{"compound": "CaIr₂Zn₄", "space_group": "I4/mmm, No. 139", "method": "DFT-PBEsol", "atomic volume [Å³ per atom]": 15.4}
{"compound": "Ba₃Fe₂O₅Te", "space_group": "P4/mmm, No. 123", "system": "neutral iron monovacancy (V_Fe), 33-atom simulation cell", "method": "DFT-PBEsol", "remark": "not the ground state", "DOS near EF (about ±0.4 eV) [states/eV per atom]": 0.423, "spin polarization around the Fermi energy [%]": -11.91, "net spin magnetization integrated over the cell [Bohr magnetons]": 20.22, "largest local spin magnetic moment μ_spin [Bohr magnetons]": 3.236}
{"compound": "Ru₆TaMo₅Ni₄", "space_group": "Fmm2, No. 42", "method": "MACE-MPA-0 (machine-learned potential)", "polycrystalline shear wave velocity [km s⁻¹]": 2.900, "Debye temperature from elastic constants [K]": 402.9}
{"compound": "ordered Sb₂S₀.₅Te₂.₅", "system": "substitutional phosphorus impurity at the tellurium site (P_Te) (site 3 of 3) in a sheet, 1/10 substitution", "method": "GAM", "largest local spin magnetic moment μ_spin [Bohr magnetons]": 0.158}
{"compound": "Mg₄Pt₂Ga₃(100)", "space_group": "C2/m, No. 12", "system": "13.6 Å thick film", "method": "DFT-r2SCAN", "WF [eV]": 3.13}
{"compound": "Hf₂VTe₆", "space_group": "P1̄, No. 2", "system": "substitutional indium impurity at the vanadium site (In_V), 1/4 substitution", "method": "DFT-HSE06", "remark": "doubtful: it includes the strain energy of another functional's geometry", "substitution energy [eV]": 1.70}
{"compound": "AlB₂P₂As", "system": "film with its surfaces parallel to the (100) planes, roughly 9 angstroms thick, using the ordered phase's crystallographic axes, outermost arsenic atoms replaced by nitrogen", "method": "DFT-PBEsol", "computed electronic band gap [eV]": 0.00}
{"compound": "ordered NbSe₀.₂₅S₁.₇₅", "space_group": "P3m1, No. 156", "method": "r²SCAN-L", "DOS near EF (about ±0.4 eV) [states/eV per atom]": 0.544}
{"compound": "CeFe₂P₂(100)", "space_group": "I4/mmm, No. 139", "system": "7.6 Å thick film", "method": "DFT-HSE06", "DOS near EF (about ±0.2 eV) [states/eV per atom]": 0.570}
{"compound": "MgSnZn2O4", "space_group": "Cm", "method": "SG4", "average electron effective mass [mₑ]": 0.60}
{"compound": "2H-WTe₂", "space_group": "P6₃/mmc, No. 194", "system": "substitutional ruthenium impurity at the tungsten site (Ru_W), Ru doping level: 12.5%", "measured": "WTe2 (Pmn21): band gap = 0.07 eV (nanostructure, 1 layer, micro-focus laser ARPES at 30-40 K)", "method": "evGW0@r²SCAN", "computed max. energy gap near EF [eV]": 0.602, "computed energy separation between the highest filled and lowest empty states [eV]": 0.602}
{"compound": "W₂Mo", "space_group": "C2/m, No. 12", "system": "substitutional tantalum impurity at the tungsten site (Ta_W) (next to 6 Mo and 2 W), 1/16 substitution", "method": "DFT-PBEsol", "DOS near EF (about ±0.4 eV) [states/eV per atom]": 0.495}